Crystal  Space group  Case  Theory  Remark  Result  lab value
Li2H4O2BrI  Pmm2  neutral H vacancy (site 1 of 2), 40-atom cell  DFT-r2SCAN  doubtful: the cell isn't fully relaxed  calculated widest gap near the Fermi level 3.118 eV; calculated gap between filled and empty levels 1.142 eV  -
InGa2P2Sb  Cm  neutral Sb-on-In antisite, 36-atom cell  B3LYP  -  calculated widest gap near the Fermi level 1.146 eV; calculated gap between filled and empty levels 1.146 eV  -
Pb3O4  Pbam  Mn substituting for Pb (site 2 of 2), 1 in 12  r2SCANh  doubtful: the moment doesn't fit the electron count, so bands are partly filled on this k-mesh  calculated widest gap near the Fermi level 1.309 eV; calculated gap between filled and empty levels 0.000 eV; net spin moment of the cell 4 μB; largest spin moment on one atom 3.649 μB  undoped Pb3O4 (red lead, P42/mbc): band gap = 2.14 eV
VPt3S2Se6  -  two-dimensional (2D) nanosheet  DFT-HSE06  -  calculated widest gap near the Fermi level 1.074 eV; calculated gap between filled and empty levels 1.074 eV; largest spin moment on one atom 1.284 μB  -
BaSr2Hf3O9  P4/mmm, No. 123  yttrium replacing hafnium (Y_Hf) (site 1 of 2), 1 in every 6 substituted  DFT-HSE06  -  calculated widest gap near the Fermi level 4.709 eV; calculated gap between filled and empty levels 0.000 eV  -
Cd5Hg2ZnS8  Cm, No. 8  neutral zinc-on-mercury antisite (Zn_Hg) (site 2 of 2), 48-atom supercell  DFT (LDA)  -  calculated widest gap near the Fermi level 0.758 eV; calculated gap between filled and empty levels 0.758 eV  -
LiSnBr3  -  two-dimensional (2D) nanosheet  HSE03  -  calculated widest gap near the Fermi level 3.414 eV; calculated gap between filled and empty levels 3.414 eV  -
Pb2CdSeTe2  C2/m, No. 12  -  MS-PBEl  -  calculated widest gap near the Fermi level 0.233 eV; calculated gap between filled and empty levels 0.233 eV  -
Na2CdSTe  P3m1, No. 156  nitrogen replacing sulfur (N_S), x_N = 25%  DFT-HSE06  -  calculated widest gap near the Fermi level 1.803 eV; calculated gap between filled and empty levels 1.803 eV; net spin moment of the cell 1 μB; largest spin moment on one atom 0.789 μB  -
BaPb2S3  P-3m1, No. 164  -  DFT-HSE06  -  calculated widest gap near the Fermi level 1.836 eV; calculated gap between filled and empty levels 1.836 eV  -
Cs4AuHCl2  P2/m, No. 10  sulfur replacing chlorine (S_Cl) (site 1 of 2), 1 in every 8 substituted  DFT (LDA)  -  calculated widest gap near the Fermi level 2.183 eV; calculated gap between filled and empty levels 0.000 eV  -
Na2AcSbTe4  P2/m, No. 10  bismuth replacing tellurium (Bi_Te) (next to 2 Ac, 3 Na and 1 Sb), 1 in every 16 substituted  DFT-HSE06  doubtful: the cells may differ in a second way, such as a distortion that only some of them made, so their differences needn't come from the stated change  calculated widest gap near the Fermi level 1.223 eV  -
geikielite (magnesium titanate)  -  sodium replacing magnesium (Na_Mg), 1 in every 8 substituted  DFT-r2SCAN  -  calculated widest gap near the Fermi level 3.887 eV; calculated gap between filled and empty levels 0.000 eV  undoped MgTiO3 (R-3): band gap = 3.7 eV (298 K)
magnesium cyanamide  R-3m, No. 166  -  DFT-HSE06  -  calculated widest gap near the Fermi level 5.124 eV; calculated gap between filled and empty levels 5.124 eV  -
K2Ca2PAs  P4mm, No. 99  neutral interstitial hydrogen atom (H_i), 24-atom supercell  DFT-HSE06  -  calculated widest gap near the Fermi level 1.146 eV; calculated gap between filled and empty levels 0.676 eV; net spin moment of the cell 1 μB; largest spin moment on one atom 0.241 μB  -
anatase titanium dioxide  -  magnesium replacing titanium (Mg_Ti), 1 in every 10 substituted  DFT-HSE06  doubtful: the cell isn't fully relaxed  calculated widest gap near the Fermi level 2.183 eV; calculated gap between filled and empty levels 2.183 eV; net spin moment of the cell 2 μB; largest spin moment on one atom 0.826 μB  undoped TiO2 (I41/amd): band gap = 3.4 eV
silicon diselenide  P2_1/c, No. 14  beryllium replacing silicon (Be_Si) (site 2 of 2), 1 in every 8 substituted  r2SCAN+rVV10  -  calculated widest gap near the Fermi level 1.631 eV; calculated gap between filled and empty levels 1.631 eV  undoped SiSe2 (phase not stated): band gap = 2.4 eV
rocksalt strontium polonide  -  arsenic replacing polonium (As_Po), 1 in every 16 substituted  DFT-HSE06  -  calculated widest gap near the Fermi level 1.773 eV  -
MgZnIn4O8  R3m, No. 160  neutral vacant oxygen site (Va_O) (next to 2 In, 1 Mg and 1 Zn), 28-atom supercell  DFT-HSE06  -  calculated widest gap near the Fermi level 1.015 eV; calculated gap between filled and empty levels 1.002 eV  -
antifluorite dimagnesium carbide  -  germanium replacing magnesium (Ge_Mg), 1 in every 32 substituted  HISS  doubtful  calculated widest gap near the Fermi level 1.620 eV; net spin moment of the cell 0.500 μB; largest spin moment on one atom 0.032 μB  -
silver tetracyanoborate  P-43m, No. 215  -  DFT-HSE06  -  calculated widest gap near the Fermi level 5.990 eV; calculated gap between filled and empty levels 5.990 eV  -
Gadox (GOS)  -  nitrogen replacing oxygen (N_O), x_N = 8.33%  DFT-PBEsol  -  calculated widest gap near the Fermi level 1.760 eV; calculated gap between filled and empty levels 0.000 eV  undoped Gd2O2S (P-3m1): optical gap = 4.6 eV (roughly, at an unstated temperature)
orthorhombic iron disilicide  -  lead replacing silicon (Pb_Si) (site 1 of 2), 1 in every 16 substituted  DFT-PBEsol  -  calculated widest gap near the Fermi level 0.458 eV; calculated gap between filled and empty levels 0.458 eV  undoped FeSi2 (β, Cmce): band gap = 0.85 eV (direct)
Ag2CO3  P21/m  Zn substituting for C, 1 in 6  r2SCAN+D3(BJ)-ATM  -  calculated widest gap near the Fermi level 0.684 eV; calculated gap between filled and empty levels 0.000 eV  undoped Ag2CO3 (monoclinic, P21/m): band gap = 2.5 eV